First-principles data

With HISS, we obtain for Mo2Ti5 (space group I4/mmm, #139) a density of states within about 0.2 eV of the Fermi level of 0.936 states/eV per atom. With r2SCAN meta-GGA, we obtain for Ni6Fe6CoMn3 (space group I4mm, #107) (uniaxially strained by +3% along [001], zero transverse strain) a density of states within about 0.4 eV of the Fermi level of 0.669 states/eV per atom, a spin polarisation near the Fermi level of -51.08 %, a largest spin moment on one atom of 3.653 μB, an energy relative to the unstrained cell of 8.204 meV/atom and a uniaxial stress, positive in tension of 7.372 GPa. Calculations on In3CuNiPdY3 (space group P-6, #174) with HSE06 hybrid DFT yield a calculated band gap of 0.00 eV. Calculations on Sc4NiPt3Cu4Sn4 (space group P-43m) (+3% biaxial strain in the (001) plane) with r2SCAN meta-GGA yield a density of 9.569 g/cm³, a mean distance to the nearest neighbour of 2.769 Å, a shortest distance from Sc to its first shell of neighbours of 2.779 Å, a longest distance from Sc to its first shell of neighbours of 3.380 Å and a strain normal to the (001) plane of -4.718 %. Calculations on WTa3As4 (space group Cm, #8) with MACE-MPA-0 (machine-learned potential) yield a volume of 17.2 Å³ per atom. With PBEsol+DMFT, we obtain for LaTiO3 (space group Imma) a largest lasting moment of a d shell in the paramagnet of 0.365 μB, a largest instantaneous moment of a d shell of 1.347 μB and a mass enhancement of the quasiparticles of 1.651. With r2SCAN meta-GGA, we obtain for SnGeO4 (space group Cmmm, #65) (-1.2% (100) biaxial strain) a volume of 10.5 Å³ per atom. Calculations on HgZn5S5Se (space group P3m1) (-2.4% uniaxial strain along [0001]) with revTPSS yield a volume of 20.6 Å³ per atom. With HSE06 hybrid DFT, we obtain for AgBC4N4 (space group P-43m, #215) (uniaxial strain ∥ [001]: +1.6%) an electron effective mass of 2.37 electron masses. With HSE06 hybrid DFT, we obtain for VTlF8 (space group Amm2, #38) (in the unit cell of TlNbF8) a calculated band gap of 3.17 eV. With MACE-MPA-0 (machine-learned potential), we obtain for GaNi4Zr2Sb (space group P-3m1, #164) (uniaxial strain ∥ [1-100]: -1%) a volume of 15.3 Å³ per atom. With vdW-DF2, we obtain for β-TeO2 (space group Pbca, #61) a calculated band gap of 2.47 eV. In experiments on it, the optical gap is 3.7 eV (optical absorption). Calculations on CH4N2Se (space group P4/nmm, #129) with rev-vdW-DF2 yield an electron effective mass of 0.80 electron masses. With N12, we obtain for Zr3TiO (space group Pm-3m) a formation energy of -1.11 eV per atom. Calculations on Zn3In2Se6 (space group R3) (+2.25% uniaxial strain along [11-20]) with WC yield an electron effective mass of 0.10 electron masses. With MACE-MPA-0 (machine-learned potential), we obtain for Mg6SnO8 (space group Fm-3m) (+1.5% biaxial strain in the (001) plane) a volume of 11.0 Å³ per atom. Calculations on Al (space group Pm-3n) with r2SCAN meta-GGA (remark: doubtful) yield a density of states within about 0.2 eV of the Fermi level of 0.356 states/eV per atom. Calculations on Ge3Si (space group P21/m) (-2% biaxial strain in the (001) plane) with DFT (PBEsol) yield a volume of 21.5 Å³ per atom. With DFT (PBEsol), we obtain for Sn2AuCo3 (space group P-3m1, #164) (spin-unpolarized) a density of states within about 0.4 eV of the Fermi level of 0.976 states/eV per atom and an energy relative to the ferromagnetic start of 7.39 meV per Co atom. Calculations on V2HfSSe5 (space group P3m1, #156) with r2SCAN meta-GGA yield a density of states within about 0.2 eV of the Fermi level of 0.425 states/eV per atom, a spin polarisation near the Fermi level of 78.85 % and a largest spin moment on one atom of 1.358 μB. Calculations on InCu2 (space group C2/m, #12) with MACE-MPA-0 (machine-learned potential) (remark: doubtful: it relaxed to a cell whose proportions differ from the given one's by over 8%) yield an energy relative to the P63/mmc structure of -24.76 meV/atom. Calculations on InPu (space group P4/mmm, #123) with PBEsol+D3(BJ)-ATM yield a calculated band gap of 0.00 eV. With DFT (PBEsol), we obtain for SrLi2GeSe4 (space group I-42m, #121) a formation energy of -1.13 eV per atom. Calculations on ZrPbAl2O6 (space group R3, #146) (R3 ordered phase, 100% dissimilar pairs) with HSE06 hybrid DFT yield a calculated band gap of 4.33 eV.